Computed values

When cubic Laves phase LaIr2 is calculated with HSE06+D3, the volume is 18.0 Å³/atom. Measurements on it find a volume of 18.92 Å³/atom (diffraction).